DFT results

Sr2HfSnO6 (space group P4/mmm), at 5 GPa by r²SCAN -> electron effective mass 0.34 m_e
potassium stannate (space group Pnma, orthorhombic) by PBE0@PBE -> calculated min. direct gap 4.731 eV
tin dioxide (space group P3_121, trigonal) by GW (G0W0 from PBE) -> calculated min. direct gap 3.423 eV; vs expt.: SnO2 (rutile, P42/mnm): band gap 3.8 eV (powder, UV-vis-NIR diffuse reflectance)
Cs2ZrI6 (space group Fm-3m), +0.8% biaxial strain in the (001) plane by PBEsol -> volume per atom 43 Å3/atom
ordered Na0.5Li0.5BiO3 (space group R3, rhombohedral) by PBE -> electron effective mass 0.56 m_e
NiCl2, sheet by PET-OMat-S (machine-learned potential) (remark: without LO-TO splitting) -> highest Γ-point phonon frequency 262 cm-1
Fe5NiO8 (space group F-43m) by SevenNet-l3i5 (machine-learned potential) -> volume per atom 11 Å3/atom
ordered Si0.5Sn0.5 (space group Imm2, orthorhombic), -1.2% biaxial strain parallel to (001) by LDA -> strain energy per atom 2.736 meV atom⁻¹, direction-averaged in-plane stress σip (positive for tension) -1.440 GPa
Cs2Rb3Fe3O6 (space group I-42d) by PBE+U -> maximum spin magnetic moment on a single atom 4.110 μB
ordered Sn0.5Ge0.5Se, 2D slab, uniaxial strain of +2% parallel to the shortest primitive vector, no Poisson relaxation by LDA (remark: doubtful: the k-points may have missed a band edge, or a crossing of bands) -> electron affinity (EA) 3.8 eV
Co6HfZr2Si6 (space group C2/m), +1.6% biaxial strain in the (001) plane, other dimensions held by CHGNet 0.3.0 (machine-learned potential) -> strain energy per atom 7.807 meV atom⁻¹, direction-averaged in-plane stress σip (positive for tension) 5.584 GPa
Mg2ZrSnO6 (magnesium zirconium tin oxide) (space group Fm-3m, cubic) by PBEsol (remark: doubtful) -> directional harmonic mean hole mass ⟨1/mh*⟩⁻¹ 1.499 m_e
ordered Ge0.5Si0.5O2 (space group Cmmm, orthorhombic), uniaxial [100] strain of +1.6%, laterally clamped by revPBE+D3(BJ) -> calculated E_gap 2.9 eV
zinc-blende GeC (space group F-43m), -2.25% biaxial strain in the (110) plane, other dimensions held by LDA -> calculated min. direct gap 3.997 eV
PtPdSe2S2, sheet, +1.5% uniaxial strain along a shortest lattice vector by HSE06@PBE (remark: doubtful) -> electron affinity (EA) 4.3 eV
ordered Zr0.5Hf0.5O2 (space group I-4m2, tetragonal) by PBEsol -> volume per atom 14 Å3/atom
LaAgHf2O6 (lanthanum silver hafnium oxide) (space group P4/mmm, tetragonal) by PBE (remark: doubtful) -> directional harmonic mean hole mass ⟨1/mh*⟩⁻¹ 1.753 m_e
gallium telluride, 2D slab, +3% in-plane uniaxial strain perpendicular to the shortest lattice vector by PBE -> average nearest-neighbor distance 2.592 Å, height difference Δz between the highest and lowest atoms 4.976 Å, minimum first-shell distance around Ga 2.473 Å, longest Ga–X distance (X = first-shell neighbor) 2.738 Å, lateral strain ε_lat (in-plane) -0.563 %
HfZr2GeO8 (space group Amm2, orthorhombic), at p = 3 GPa by TPSS -> calculated E_gap 2.8 eV
Mg2ZnO3 (space group P-3m1), +1.6% uniaxial strain along [0001] by PBEsol -> lowest optical phonon frequency at Γ (imaginary shown as negative) 130.8 cm-1, mean high-frequency relative permittivity 3.815, direction-averaged n(0) 1.953, double refraction (ne − no) -0.010
Al3P2As (space group P3m1, trigonal), -3.6% (0001) biaxial strain, out-of-plane dimension fixed by GFN1-xTB (tight binding) -> strain energy per atom 32.90 meV atom⁻¹, direction-averaged in-plane stress σip (positive for tension) -7.457 GPa
HfVN2 (space group P-6m2) by vdW-DF2 -> electronic DOS in a window of about ±0.4 eV centered on the Fermi energy 0.502 states/eV per atom
LiGaO2 (space group P63/mmc) by PBE -> calculated E_gap 2.7 eV; vs expt.: LiGaO2 (orthorhombic, Pna21): band gap 5.6 eV
V5Mn5Si6 (vanadium manganese silicide) (space group P31m, trigonal) by r²SCAN (remark: not the ground state; doubtful: it includes the strain energy of another functional's geometry) -> heat of formation -0.4 eV per atom